Simulation summary

Formula, Space group, System, measured, Method, Remark, Calculated band gap [eV]
La₂Zn₅In, No. 63, -, -, DFT-r2SCAN, -, 0.0
K₂Mg(CO₃)₂ (potassium magnesium carbonate), No. 166, -, -, r2SCAN+rVV10, -, 4.8
SrGa₂As₂, No. 166, -, -, DFT-HSE06, -, 0.2
Bi₂In₄Se₉, No. 11, -, -, HSE06+D3, -, 1.8
Zr₃GeO₈, No. 121, -, -, DD-r2SCANH with spin-orbit coupling, -, 6.5
BaNb₄O₁₁, No. 182, -, -, DFT-HSE06, -, 4.1
MgCdZn₂Te₄, No. 121, -, -, DFT-r2SCAN, -, 1.8
In8Se12S3, C2/c, -, -, DFT-HSE06, -, 2.2
CaNH, I4mm, -, -, DFT-HSE06, -, 3.5
Cs₂Ga₂Sb₂O₇, No. 164, start: HSE06, -, GW (G₀W₀@HSE06), -, 6.2
brookite titanium dioxide, No. 61, -, band gap 3.2 eV (brookite), GW (G₀W₀@r2SCAN), -, 3.9
AgGaTe₂ (silver gallium telluride), No. 122, -, "band gap 1.32 eV (chalcopyrite, 298 K, direct)", DFT-HSE06, -, 1.2
CaBi₄O₈, No. 2, -, -, DFT-r2SCAN, -, 1.2
La3NdHf4O14, R-3m, -, -, DD-RSH-CAM, 4f levels left out, 7.1
SrAlSiN₃, No. 4, -, -, DFT-HSE06, -, 4.6
Mo₂C (dimolybdenum carbide), No. 162, -, "Mo2C (hexagonal, L'3 type, P63/mmc): band gap 0 eV (a metal, no gap)", DFT-r2SCAN, -, 0.0
AlGeSe, R-3m, -, -, DFT-HSE06, -, 1.4
Rb₃GeO₃(NH₂), No. 2, -, -, DFT-HSE06, -, 4.7
BaCu₂SnS₄ (CBTS), No. 23, -, "BaCu2SnS4 (trigonal, P31): band gap 1.96 eV", DFT-HSE06, -, 2.0
K₂S₅ (potassium pentasulfide), No. 19, -, -, DFT-HSE06, -, 2.7
CaGd₄O₇, No. 2, -, -, DFT-r2SCAN, -, 4.1
AgMg₂AlSe₄, No. 121, -, -, an optimally tuned hybrid with spin-orbit coupling, -, 3.7
Lu2Si2O7, C2/m, -, "optical gap 7.15 eV (10 K, exciton peak in synchrotron VUV luminescence excitation)", DFT-HSE06, -, 6.5
Mg₃Rh₂Al, No. 227, -, -, DFT-r2SCAN, -, 0.0
Y₄AgTe, No. 11, -, -, DFT-HSE06, -, 0.0
Ag2CuTaTe4, P-42m, -, -, DFT-HSE06, -, 1.8
Mg₃NF₃, No. 47, -, -, DFT-HSE06, -, 3.5
MgVO₃, No. 2, -, -, DFT-r2SCAN, -, 0.8
MnSn(PO₄)₂, No. 11, -, -, DFT-HSE06, -, 3.1
CsSnSe₃, No. 2, -, -, DD-r2SCANH with spin-orbit coupling, -, 2.3
AgGa₃₁Sb₈As₂₄, No. 160, -, -, DFT-r2SCAN, -, 0.0
FeB₂ (iron diboride), No. 62, -, -, DFT-HSE06, -, 1.2